DFT results

At the r2SCAN+D3(BJ) level, HfZrSe3Te (P3m1) (-0.5% biaxial strain in the (0001) plane) shows an atomic volume of 26 Å³/atom.

At the PET-OMat-S (machine-learned potential) level, HfSiC2 (P3m1, No. 156) shows an atomic volume of 13 Å³/atom.

At the rigid-ion Morse (force field) level, GeSi2O6 (C222) (+1.6% biaxial strain in the (010) plane) shows an atomic volume of 15 Å³/atom.

According to optB88-vdW, SnPt2Te6 (P-3m1, No. 164) has an atomic volume of 29 Å³/atom.

According to PET-OMat-S (machine-learned potential), HAuO2 (Pa-3) has an atomic volume of 10 Å³/atom.

According to PET-OMat-S (machine-learned potential), ZrMoSi (P-62m, No. 189) (under 3 GPa) has an atomic volume of 17 Å³/atom.

At the SevenNet-l3i5 (machine-learned potential) level, Sr2ZrSnO6 (Pmm2) shows an atomic volume of 14 Å³/atom.

At the r2SCAN meta-GGA level, Al6SbAs5 (P3m1, No. 156) shows an atomic volume of 24 Å³/atom.

At the r2SCAN meta-GGA level, Ba2ZrTiO6 (Fm-3m, No. 225) (under 5 GPa) shows an atomic volume of 13 Å³/atom.

According to DFT (PBEsol), PtSn4 (Ccce) (+1% biaxial strain in the (001) plane) has an atomic volume of 24 Å³/atom. As measured, unstrained PtSn4 (Ccce) has a volume of 23.39 Å³/atom (diffraction).

At the DFT (PBEsol) level, hafnium silicate (P2, No. 3) shows an atomic volume of 19 Å³/atom. Measurements on HfSiO4 (I41/amd) find a volume of 10.73 Å³/atom (diffraction).

According to PET-OMat-S (machine-learned potential), Zn2AsBr (R3m) (remark: doubtful: it relaxed to a cell whose proportions differ from the given one's by over 8%) has an atomic volume of 29 Å³/atom.

At the DFT (PBEsol) level, Hg2SSe (P3m1, No. 156) shows an atomic volume of 27 Å³/atom.

At the DFT (PBEsol) level, In4AlP3Sb2 (Cm, No. 8) shows an atomic volume of 28 Å³/atom.

According to r2SCAN meta-GGA, 6R-calcium disilicide (R-3m, No. 166) has an atomic volume of 22 Å³/atom. Experiment gives CaSi2 (P-3m1) a volume of 22.25 Å³/atom (diffraction).

At the GFN1-xTB (tight binding) level, Sn5Si7 (P3m1) (-1.6% biaxial strain in the (10-10) plane) shows an atomic volume of 26 Å³/atom.

According to PET-OMAD-S (machine-learned potential), In2AlBN4 (Cm) has an atomic volume of 11 Å³/atom.

At the PET-OMat-S (machine-learned potential) level, Ga3PAs2 (Pmm2) (+1% biaxial strain in the (100) plane) shows an atomic volume of 23 Å³/atom.

At the PBEsol+D3(BJ) level, Cd3ZnSe3Te (P3m1, No. 156) shows an atomic volume of 27 Å³/atom.

According to DFT (PBEsol), SnGe (Imm2, No. 44) (uniaxial strain ε = +3.6% along [010]) has an atomic volume of 29 Å³/atom.

At the DFT (PBEsol) level, SiGe (P3m1, No. 156) shows an atomic volume of 21 Å³/atom.

At the PBE+D4 level, CdZnO2 (P3m1, No. 156) ((0001) biaxial strain, ε = +4.5%) shows an atomic volume of 15 Å³/atom.

At the MEAM (force field) level, Mn2CoNi (P4/mmm, No. 123) (remark: doubtful: it relaxed to a cell whose proportions differ from the given one's by over 8%) shows an atomic volume of 11 Å³/atom.

At the LAK level, Ag5PS4Cl2 (Amm2) shows an atomic volume of 23 Å³/atom. In the lab, it shows a volume of 21.53 Å³/atom (diffraction).